Calculated properties

| Formula | Symmetry | measured | Method | Volume [Å³ per atom] |
|---|---|---|---|---|
| orthorhombic ZrSe2O8 | Pnma, no. 62 | - | r²SCAN | 13.2 |
| tetragonal GaNiNb4 | P4/mcc, no. 124 | - | r²SCAN | 16.4 |
| Sc2InS | P63/mmc | - | r²SCAN | 20.9 |
| hexagonal GaTe | - | GaTe (C2/m): volume = 29.94 Å³/atom (diffraction) | HSE06+D3 | 28.8 |
| orthorhombic FeSr3Si2O8 | Pmc2_1, no. 26 | - | r²SCAN+U | 14.2 |
| cubic Zr4BN3 | Pm-3m, no. 221 | - | r²SCAN | 12.6 |
| Mg3BN3 | P63/mmc | volume = 12.46 Å³/atom (diffraction) | r²SCANh | 12.3 |
| rhombohedral InGeSe | R-3m, no. 166 | - | HSE06 | 29.2 |
| hexagonal CrTiB4 | P6/mmm, no. 191 | - | r²SCAN | 8.2 |
| orthorhombic Li2SiS3 | Cmc2_1, no. 36 | - | HSE06+D3 | 18.4 |
| rhombohedral Mg2TeSe | R3m, no. 160 | - | r²SCAN | 29.9 |
| NiAs-type MnTe | - | volume = 25.08 Å³/atom (diffraction) | r²SCAN | 24.5 |
| tetragonal CoLaSiN | P4/nmm, no. 129 | - | r²SCAN | 15.0 |
| triclinic CaAs2P | P-1, no. 2 | - | r²SCAN+rVV10 | 22.0 |
| BiIrSe | P213 | - | r²SCAN | 21.3 |
| hexagonal Al3ZnZr2 | P6_3/mmc, no. 194 | - | LDA | 16.6 |
| orthorhombic VCsO3 | Pbcm, no. 57 | volume = 19.11 Å³/atom (diffraction) | r²SCAN+rVV10 | 18.6 |
| orthorhombic MnTmGe | Pnma, no. 62 | volume = 18.95 Å³/atom (diffraction) | r²SCAN | 19.1 |
| cubic PoO2 | Fm-3m, no. 225 | volume = 14.93 Å³/atom (diffraction) | r²SCAN | 13.5 |
| monoclinic CdMg2Se3 | Cc, no. 9 | - | HSE06 | 27.2 |
| rhombohedral Bi8S3 | R-3m, no. 166 | - | r²SCAN+D4 | 31.1 |
| tetragonal Al2CoMn | P4/mmm, no. 123 | - | r²SCAN | 12.4 |
| orthorhombic GaLiO2 | Pna2_1, no. 33 | volume = 10.75 Å³/atom (diffraction) | r²SCAN | 10.7 |
| CsCl-type RhSc | - | volume = 16.45 Å³/atom (diffraction) | r²SCAN | 16.5 |